First-principles data

tetragonal Rh3NiAl4 [P4/mmm] by SevenNet-0 (machine-learned potential) -> volume 13 Å³/atom
hexagonal Ta2Cr2AlC3 [P63/mmc] by GGA-PBEsol -> volume 11 Å³/atom
Mg2Zn3SSe4 [R3m] by PET-MAD-S 1.6 (machine-learned potential) -> volume 23 Å³/atom
cubic ZrIr7 [Fm-3m], -2% uniaxial deformation along [110] by GGA-PBEsol -> volume 14 Å³/atom
NbAuGa [P63/mmc] by HISS -> volume 16 Å³/atom
InGaSe3 [P63/mmc] by GGA-PBEsol -> volume 25 Å³/atom
tetragonal NaHTe [P4/nmm] by DFT-LDA -> volume 23 Å³/atom
tetragonal CsNa2SbSe4 [I-42m], +0.8% uniaxial deformation along [100] by MACE-MPA-0 (machine-learned potential) -> volume 36 Å³/atom
orthorhombic TiPtSi2 [Pmmm], -1% uniaxial deformation along [010] by PET-MAD-S 1.6 (machine-learned potential) (remark: doubtful: it relaxed to a cell whose proportions differ from the given one's by over 8%) -> volume 14 Å³/atom
infinite-layer SrCuO2, +0.75% uniaxial deformation along [001] by HSE -> volume 13 Å³/atom
monoclinic In8Bi2AsP3 [Pm] by DFT-LDA -> volume 24 Å³/atom
trigonal In3AlSb2As2 [P3m1] by MS0 -> volume 30 Å³/atom
orthorhombic Ni3Au2AgIn2 [Amm2] by r²SCAN -> volume 16 Å³/atom
Sr2PdLiAs2 [P-6m2] by GGA-PBEsol -> volume 23 Å³/atom
TiVB2 [Pmc21] by PET-OMAD-S (machine-learned potential) -> volume 10 Å³/atom
orthorhombic BaAuO2 [Cmmm] by r²SCAN (remark: doubtful: two programs disagree under PBEsol) -> volume 18 Å³/atom
YSeCl [Pmmn] by HSE06+D3 -> volume 29 Å³/atom
W2CrTe4Se2 [P3m1], spins alternating (0001) planes by r2SCAN+rVV10 -> volume 25 Å³/atom
Ba2UCuO6 [I4/mmm] by GGA-PBEsol -> volume 15 Å³/atom
Ti6CoBi [Pm-3], at 6 GPa by rMS-RPBEl -> volume 16 Å³/atom
monoclinic Mg3Al2P4 [C2/c] by r²SCAN -> volume 20 Å³/atom
Sr2Ca2SiGe [Imma], +1.5% biaxial strain in the (001) plane by HSE -> volume 32 Å³/atom
LaIrAs [I41md], -1.5% uniaxial strain along [100] by MACE-MPA-0 (machine-learned potential) -> volume 22 Å³/atom
orthorhombic bismuth telluride [Fdd2], -1% isotropic strain within the (100) plane by GFN1-xTB (tight binding) (remark: doubtful: it relaxed to a cell whose proportions differ from the given one's by over 8%) -> volume 29 Å³/atom [expt.: unstrained Bi2Te3 (R-3m): volume = 33.95 Å³/atom (diffraction)]
tetragonal Sc2VPO8 [I-4m2], at p = 6 GPa by GGA-PBEsol -> volume 11 Å³/atom
rhombohedral ordered In0.6Al0.4As [R-3m] by GGA-PBEsol -> volume 21 Å³/atom
tetragonal InGaPSb [P-4m2] by r²SCAN -> volume 27 Å³/atom
cubic trimanganese silicide [Pm-3m] by TM -> volume 11 Å³/atom [expt.: Mn3Si (Fm-3m): volume = 11.67 Å³/atom (diffraction)]
PbHgSSe [P3m1] by HSE -> volume 32 Å³/atom
cubic Mo6RhPd [Pm-3] by r²SCAN -> volume 15 Å³/atom
MnTiF6 [P-1] by GGA-PBEsol -> volume 15 Å³/atom
PbBi2S4 [R-3m], -2% biaxial strain in the (0001) plane by r2SCAN+rVV10 -> volume 26 Å³/atom [expt.: unstrained PbBi2S4 (Pnma): volume = 25.19 Å³/atom (diffraction)]